Simulation summary

[PET-OMat-S (machine-learned potential)] tetragonal Ba2HfS2Se2 (space group I4/mmm, #139): lowest q = 0 optical phonon frequency ν_opt (minus sign if imaginary) = 54.34 cm-1, directionally averaged lattice thermal conductivity κ_L at room temperature = 1.485 W/(m·K), in-plane (⊥ c) lattice thermal conductivity at room temperature = 1.723 W/(m·K), lattice thermal conductivity in the c direction at room temperature = 1.007 W/(m·K), average lattice thermal conductivity of the isotopically pure crystal at room temperature = 1.490 W/(m·K)
[HSE] Cr3Si-type Mo3Sn, -0.8% biaxial strain in the (110) plane: theoretical E_gap = 0.0 eV
[r²SCAN] monoclinic In2C3N6 (space group C2/m, #12), -3% uniaxial strain along [100]: atomic volume = 12 Å3/atom
[r²SCAN] rhombohedral In2Ga2AsP3 (space group R3m, #160), at 1 GPa: lowest q = 0 optical phonon frequency ν_opt (minus sign if imaginary) = 43.74 cm-1
[Stillinger-Weber (force field)] trigonal ordered Cd0.5Hg0.5Se (space group P3m1, #156) (remark: without LO-TO splitting): top zone-centre optical mode = 254 cm-1
[HSE] tetragonal AlSc3Ru2 (space group P4/mmm, #123), on the lattice of MgSc3Ru2: theoretical E_gap = 0.0 eV
[r²SCAN] Nb3AlC (space group Pm-3m): atomic volume = 16 Å3/atom
[optPBE-vdW] tetragonal Mo2RhNi (space group I4/mmm, #139) (remark: doubtful: the average over energy may be far from the value at the Fermi level itself, and can even change the other way): density of electronic states g(E) within roughly 0.2 eV on either side of the Fermi level = 1.011 states/eV per atom, average Fermi velocity = 3.541 10⁵ m/s
[SevenNet-0 (machine-learned potential)] Cu3ZnN (space group Pm-3m): atomic volume = 12 Å3/atom
[GGA-PBEsol] SrGeP (space group P4/nmm): lowest q = 0 optical phonon frequency ν_opt (minus sign if imaginary) = 24.18 cm-1
[GGA-PBEsol] rhombohedral Sb4GaPAs4 (space group R3m, #160) (remark: without LO-TO splitting): top zone-centre optical mode = 341 cm-1
[BLYP+U] cubic AlVO4 (space group F-43m, #216), +2% biaxial strain in the (001) plane, other dimensions held (remark: without LO-TO splitting): top zone-centre optical mode = 944 cm-1
[B3LYP] tetragonal WO3 (space group P-421m, #113), +0.75% biaxial strain in the (001) plane: atomic volume = 14 Å3/atom [experiment: unstrained WO3 (P21/c): volume 13.22 Å³/atom (diffraction)]
[HSE06+D3(BJ)] TiSnSe4 (space group C2/m), +1.2% biaxial strain in the (100) plane: theoretical E_gap = 0.0 eV
[PBEsol+D3(BJ)] tetragonal MgZnGeS4 (space group I-4, #82): atomic volume = 20 Å3/atom
[MACE-MPA-0 (machine-learned potential)] tetragonal WIr2Cu (space group I4/mmm, #139): E_f = -0.2 eV atom⁻¹
[PET-MAD-S 1.6 (machine-learned potential)] rhombohedral Na4BaSb2 (space group R-3m, #166): atomic volume = 32 Å3/atom
[GW (G0W0 from HSE06)] tetragonal K2CdTiO4 (space group I-4, #82): theoretical E_gap = 5.2 eV
[EAM (force field)] MoAl5 (space group Amm2): lowest q = 0 optical phonon frequency ν_opt (minus sign if imaginary) = 63.04 cm-1
[r²SCAN] AgRb2VO4 (space group I-42m), at 2.5 GPa: atomic volume = 18 Å3/atom
[r²SCAN] orthorhombic RhPt3B4 (space group C222, #21): ρ = 11.20 g cm⁻³, ⟨d_NN⟩ = 1.932 Å, unit-cell parameter a = 5.357 Å, unit-cell edge length b = 7.558 Å, cell parameter along the c axis = 5.358 Å, mean separation ⟨d⟩ between platinum and its 4 closest neighbors = 2.174 Å
[HSE] VCo3Ga2 (space group P4/mmm) (remark: without LO-TO splitting): top zone-centre optical mode = 328 cm-1
[PET-OMat-S (machine-learned potential)] orthorhombic NbGa (space group Cmcm, #63): atomic volume = 17 Å3/atom
[r²SCAN] Sc3ZnIn3Si2 (space group P-62m): atomic volume = 20 Å3/atom
[MS-B86bl] rhombohedral Hf2PtSe6 (space group R-3, #148): harmonic mean of the directional hole effective masses = 0.337 mₑ
[r2SCAN+D3(BJ)] cubic KSrHgBi (space group F-43m, #216): theoretical E_gap = 1.0 eV
[HSE] LaRu2RhB2 (space group Cmmm), on the lattice of YRu2RhB2: density of electronic states g(E) within roughly 0.2 eV on either side of the Fermi level = 0.286 states/eV per atom
[vdW-DF2] orthorhombic MoSi2 (space group Cmcm, #63): atomic volume = 15 Å3/atom [experiment: MoSi2 (I4/mmm): volume 13.42 Å³/atom (diffraction)]
[Hartree-Fock] CsNdS2 (space group P63/mmc), at 2 GPa: maximum local spin moment = 3.010 Bohr magnetons
[r²SCAN] rhombohedral KRhSe2 (space group R3m, #160), +1.5% biaxial strain in the (0001) plane: lowest q = 0 optical phonon frequency ν_opt (minus sign if imaginary) = 100.6 cm-1
[HSE] tetragonal ordered Hf0.5Zr1.5Pd (space group P4mm, #99): density of electronic states g(E) within roughly 0.4 eV on either side of the Fermi level = 0.546 states/eV per atom
[GGA-PBEsol] HfCuSi2 (space group P4/nmm), +2.4% biaxial strain in the (001) plane, other dimensions held (remark: without LO-TO splitting): top zone-centre optical mode = 335 cm-1